DFT results

MnGaO3 (space group C2/m) by r2SCAN+U+rVV10 → volume 10.9 Å³ per atom
monoclinic NaLiBe2N2 (space group No. 4) by r2SCAN+rVV10 → shear modulus 45 GPa, Young's modulus 114 GPa
monoclinic NaVS2 (space group No. 8) by r2SCAN+rVV10 → formation energy -1.34 eV per atom
KTi4CO4 (space group R-3m) by r2SCAN meta-GGA → density 4.62 g/cm³, cohesive energy 6.17 eV/atom, states at Fermi level 0.425 per eV per atom
orthorhombic Ta3OsCu2Si3 (space group No. 38) by DFT (PBE) → formation energy -0.35 eV per atom
cubic LiNdPb6 (space group No. 225) by DFT-LDA → density 10.68 g/cm³, states at Fermi level 0.46 per eV per atom
B2 NiGa (space group No. 221) by DFT (PBE) → volume 12.4 Å³ per atom [lab value: volume = 12.02 Å³/atom (diffraction)]
tetragonal Li8MgGe (space group No. 115) by DFT (PBE) → density 1.38 g/cm³, energy above competing phases 27 meV/atom, cohesive energy 1.95 eV/atom, states at Fermi level 0.35 per eV per atom
rhombohedral La2Ni15Rh2 (space group No. 166) by r2SCAN meta-GGA → volume 13.1 Å³ per atom
orthorhombic Fe2MoO4 (space group No. 28) by r2SCAN meta-GGA → net magnetic moment 0.02 μB per atom [lab value: Fe2MoO4 (inverse spinel, Fd-3m): saturation moment per atom = 0.0257 μB (0 K)]
thortveitite-type Cr2P2O7 by r2SCAN meta-GGA → volume 11.7 Å³ per atom [lab value: Cr2P2O7 (C2/c): volume = 11.83 Å³/atom (140 K, diffraction)]
hexagonal KAs4O6(N3) (space group No. 191) by r2SCAN+rVV10 → density 3.62 g/cm³, energy above competing phases 93 meV/atom, cohesive energy 4.21 eV/atom
triclinic MgZn2V3O8 (space group No. 2) by r2SCAN+U → density 4.92 g/cm³, energy above competing phases 0 meV/atom
MnCo3C (space group Pm-3m), transition: Curie by PBE linear response, mean field → mean-field Curie temperature by linear response 688 K
monoclinic KNb(AsO4)2 (space group No. 15) by r2SCAN+rVV10 → volume 15.4 Å³ per atom
monoclinic K2CuPd2O4 (space group No. 8) by r2SCAN meta-GGA → net magnetic moment 0.00 μB per atom
Pb3InTe4 (space group Fm-3m) by r2SCAN+rVV10 → formation energy -0.44 eV per atom
triclinic AlMoCl6 (space group No. 2) by r2SCAN+rVV10 → largest atomic moment 1.65 μB, magnetisation 0.00 T, lead of parallel spins over the best other order -210.6 meV per magnetic atom
cubic Gd2Ti2O7 (space group No. 227) by HSE06 hybrid DFT → net magnetic moment 0.00 μB per atom
tetragonal YAgAs (space group No. 129), spin polarization neglected by r2SCAN meta-GGA → density 6.63 g/cm³, cohesive energy 4.39 eV/atom, states at Fermi level 0.159 per eV per atom
tetragonal Na3CuSeCl2 (space group No. 129) by r2SCAN+rVV10 → formation energy -1.52 eV per atom
hexagonal La2ScGa3 (space group No. 194) by r2SCAN meta-GGA → calculated band gap 0.00 eV
tetragonal YFe2P2 (space group No. 139) by r2SCAN meta-GGA → bulk modulus 111 GPa
PbSn2BrF5 (space group P4mm) by r2SCAN+rVV10 → volume 17.3 Å³ per atom
monoclinic CrCl2 (space group No. 11) by r2SCAN+U+rVV10 → formation energy -1.29 eV per atom [lab value: CrCl2 (orthorhombic, Pnnm): formation enthalpy = -94.5 kcal/mol, or -1.37 eV/atom (298 K)]
GdLuMn2I (space group P63mc) by r2SCAN+rVV10 → bulk modulus 48 GPa
monoclinic Cs3AsF6 (space group No. 12) by r2SCAN meta-GGA → formation energy -2.63 eV per atom
W3O4Cl8 (space group P1) by HSE06 hybrid DFT → calculated band gap 1.35 eV
KAlSiO4 (space group P63) by r2SCAN meta-GGA → volume 14.4 Å³ per atom [lab value: KAlSiO4 (P31c): volume = 14.32 Å³/atom (diffraction)]
RbLuW2O8 (space group C2/c) by r2SCANh → net magnetic moment 0.00 μB per atom
monoclinic Ti2TaC2 (space group No. 8) by r2SCAN meta-GGA → net magnetic moment 0.00 μB per atom
rhombohedral RuIr2B2 (space group No. 160) by r2SCAN meta-GGA → bulk modulus 318 GPa